{"formula": "LaSc3N4", "sg": "Pm-3m", "case": "Imma order with 50% unlike pairs", "xc": "GGA-PBEsol", "remark": "doubtful: it includes the strain energy of another functional's geometry", "formation energy [eV/atom]": -1.8}
{"formula": "ZrCrN2", "sg": "P4/mmm", "xc": "PW91", "remark": "doubtful: it includes the strain energy of another functional's geometry", "formation energy [eV/atom]": -1.1}
{"formula": "cubic Ni2PdSn", "sg": "Fm-3m", "xc": "PET-OMat-S (machine-learned potential)", "formation energy [eV/atom]": -0.2}
{"formula": "monoclinic Hf2Si4TiV", "sg": "Pm", "xc": "r2SCAN+SOC", "remark": "doubtful: it includes the strain energy of another functional's geometry", "formation energy [eV/atom]": -0.7}
{"formula": "NaBr", "sg": "P63/mmc", "case": "started as P-62m", "observed": "NaBr (Fm-3m): formation enthalpy = -361 kJ/mol, or -1.871 eV/atom (compiled standard enthalpy)", "xc": "revPBE", "formation energy [eV/atom]": -1.7}
{"formula": "Co2Ni2SnSi7", "sg": "Fmm2", "xc": "GGA-PBE", "formation energy [eV/atom]": -0.3}
{"formula": "hexagonal CuMgO2", "sg": "P-6m2", "xc": "GGA-PBE", "formation energy [eV/atom]": -1.6}
{"formula": "rhombohedral CdS2Zn", "sg": "R3m", "xc": "GGA-PBEsol", "formation energy [eV/atom]": -0.7}